Simulation summary

Ti2GaC MAX phase (P63/mmc) by PBEsol => length of lattice vector a 3.044 Å, lattice parameter c 13.29 Å [observed: a = 3.063, c = 13.312 Å (single crystal, X-ray diffraction)]
gallium indium phosphide (Ga2InP3) (P3m1, no. 156) by r2SCAN => length of lattice vector a 3.957 Å, lattice parameter c 9.731 Å
fluorite SrF2 (Fm-3m), (110) surface, 12.0 Å film by PBE => IP 6.0 eV [observed: SrF2 (Fm-3m): ionisation energy = 10.96 eV (printed as work function, counted from valence band top)]
MgCd3S2Te2(11-20) surface (R3m, no. 160), d_slab = 6.5 Å by PBE => IP 5.5 eV
niobium pentoxide (Pbam, no. 55) by SevenNet-0 (machine-learned potential) (remark: doubtful: it relaxed to a cell whose proportions differ from the given one's by over 8%) => ΔEf -2.5 eV per atom [observed: Nb2O5 (phase not stated): formation enthalpy = -455.2 kcal/mol (298 K, combustion calorimetry)]
CaI2 (Pnnm) by r2SCAN => ΔEf -2.0 eV per atom [observed: CaI2 (P-3m1): formation enthalpy = -533.5 kJ/mol (single crystal, 298 K)]
scandium chloride (R-3, no. 148), free-standing 2D crystal, thickness 1 layer by vdW-DF-C09 => conduction-band effective mass 2.30 mₑ
InGaSSe (Cm, no. 8) by PET-OMAD-S+D3(BJ) (machine-learned potential) (remark: without LO-TO splitting) => highest-frequency Γ mode without LO–TO splitting 320 cm^-1
NaYAsBr (R3m, no. 160) by HSE06@PBE => calculated minimum vertical band gap 2.906 eV
TiSiC2 (P3m1, no. 156), substitutional As on the C site (As_C) (next to 1 Si and 3 Ti), (0001) biaxial strain ε∥ = -1.5% (ordered-cell indexing), 1 of 16 sublattice sites by B3LYP (remark: doubtful) => net μ_spin per cell 0.500 Bohr magnetons, maximum atom-resolved spin moment 0.116 Bohr magnetons
MoCoSi (F-43m), Al substituting for Si, 25% Al by BLYP (remark: doubtful: the average over energy may be far from the value at the Fermi level itself, and can even change the other way) => near-Fermi-level density of states (DOS, window half-width ≈ 0.4 eV) 0.931 states/eV per atom, near-EF spin polarization 18.85 %
rock-salt CaO (Fm-3m), (110) surface, 8.6 Å film by PBE => IP 3.5 eV
MnCo (P-6m2), (11-20) surface, 3.7 Å film by SevenNet-0 (machine-learned potential) => surface energy γ 2.3 J/m2
PZT 50/50 (P4mm, no. 99) by PBEsol => ΔEf -2.5 eV per atom
ordered Mg0.75Cd0.25S (Pm-3m, no. 221), neutral S monovacancy (V_S) (next to 6 Mg), simulation box of 32 atoms by PBE => avg. 1NN radial relaxation around the defect (+ outward, − inward) -0.004 Å, maximum host-atom displacement 0.019 Å
IrO2 (P42/mnm), (001) surface, 8.0 Å film by PBEsol (remark: doubtful: it includes the strain energy of another functional's geometry) => surface energy γ 2.8 J/m2